LaTh₄N₅ (I4/m)
functional: r2SCAN
density ρ: 10.80 g/cm3
signed distance to the hull of all other phases (positive above): 11 meV atom⁻¹
cohesive energy (E_coh): 6.87 eV per atom
total DOS at the Fermi energy: 0.41 per eV per atom

CuVO₃ (R3c)
functional: r2SCAN+U+rVV10
bulk elastic modulus: 150 GPa

Sc₆CdGaC₂ (Fm3̄m)
functional: r2SCAN
Allen-Dynes logarithmic average frequency ωln calculated with the r2SCAN functional: 20.7 meV
clean-limit London penetration depth (r2SCAN): 112 nm
clean-limit coherence length (r2SCAN): 1115 nm
electron–phonon coupling constant times mean square phonon energy in r2SCAN: 334 meV²

Sn₂O (P4/nmm)
functional: r2SCAN+rVV10
V/N: 20.6 Å³/atom

NiSnTe3 (P3)
functional: r2SCAN+rVV10
V/N: 27.3 Å³/atom

NbNiSi (P6̄2m)
functional: r2SCAN
density ρ: 7.39 g/cm3
signed distance to the hull of all other phases (positive above): 91 meV atom⁻¹
cohesive energy (E_coh): 5.92 eV per atom
total DOS at the Fermi energy: 0.80 per eV per atom

Cu2CoSbO5 (Cm)
functional: r2SCAN+U+rVV10
density ρ: 6.14 g/cm3
signed distance to the hull of all other phases (positive above): 127 meV atom⁻¹
total DOS at the Fermi energy: 0.08 per eV per atom

Ba₂Ge₂Bi (P2₁/m)
functional: r2SCAN
net spin moment: 0.00 μB/atom

CaSmNiFeO6 (Pc)
functional: r2SCAN+U
remark: 4f moments left out
net spin moment: 0.50 μB/atom

B1 BeO
functional: r2SCAN
formation enthalpy: -2.47 eV per atom
experiment: BeO (P63mc): formation enthalpy = -609.4 kJ/mol (298 K, Kubaschewski thermochemical tables)

CsTaSe₃ (P6₃/mmc)
functional: HSEsol
V/N: 29.5 Å³/atom

NiGaAlS4 (Imma)
functional: r2SCAN+rVV10
formation enthalpy: -0.92 eV per atom

GeW₂O₇ (Pnma)
functional: r2SCAN+U+rVV10
largest local moment: 0.43 Bohr magnetons
μ_0M_s: 0.00 T
min(E_non-FM) − EFM: -5 meV per magnetic atom

Tm2B31C4 (P-3m1), (0001) surface
functional: r2SCAN
work function φ: 4.18 eV

TiMoSi2 (Cm)
functional: r2SCAN
density ρ: 5.84 g/cm3
signed distance to the hull of all other phases (positive above): 61 meV atom⁻¹
cohesive energy (E_coh): 5.50 eV per atom
total DOS at the Fermi energy: 0.27 per eV per atom

La₃AgO₅ (P6₃/mcm)
functional: r2SCAN
V/N: 15.2 Å³/atom

Y16O21(O2)3 (R3), no spin
functional: r2SCAN
formation enthalpy: -3.54 eV per atom

CsCuHfS₃ (Pnma), (010) surface plane
functional: r2SCAN
E_surf: 0.45 J/m2

AlTiGeF₉ (F23)
functional: r2SCAN
V/N: 15.7 Å³/atom

Au₂WSiTe₅ (P1̄)
functional: r2SCAN+rVV10
density ρ: 8.25 g/cm3
signed distance to the hull of all other phases (positive above): 85 meV atom⁻¹
cohesive energy (E_coh): 3.74 eV per atom
total DOS at the Fermi energy: 0.29 per eV per atom

Co₃Se₄ (C2/c)
functional: r2SCAN
V/N: 16.9 Å³/atom
experiment: Co3Se4 (C2/m): volume = 16.40 Å³/atom (diffraction)

Mg2Cr2S5 (P-6m2)
functional: r2SCAN+rVV10
calculated band-gap energy: 1.24 eV

Cr₂ZnGe (P2₁3)
functional: r2SCAN
V/N: 14.6 Å³/atom

Fe₂HfO₅ (Cmcm)
functional: r2SCAN
bulk elastic modulus: 172 GPa

ordered Ba₀.₃₇₅Sr₁.₆₂₅AlRuO₆ (R3m)
functional: r2SCAN
shear modulus: 113 GPa
Young modulus: 281 GPa

Fe₃TaSe₅ (Pm)
functional: r2SCAN+rVV10
formation enthalpy: -0.53 eV per atom

FePtIrTe₅ (P3m1)
functional: r2SCAN
bulk elastic modulus: 36 GPa

ScZnPS (P3m1)
functional: r2SCAN
net spin moment: 0.00 μB/atom

SrSn₂As₂ (R3̄m)
functional: r2SCAN
V/N: 28.0 Å³/atom
experiment: volume = 27.27 Å³/atom (diffraction)

Ru₃In₂Sn₅ (I4̄3m), treated as non-magnetic
functional: r2SCAN
V/N: 20.8 Å³/atom

CsNiO₂ (Cmce)
functional: r2SCAN
formation enthalpy: -1.26 eV per atom

VWNi₂ (P1̄)
functional: r2SCAN
density ρ: 11.81 g/cm3
signed distance to the hull of all other phases (positive above): 55 meV atom⁻¹
total DOS at the Fermi energy: 0.72 per eV per atom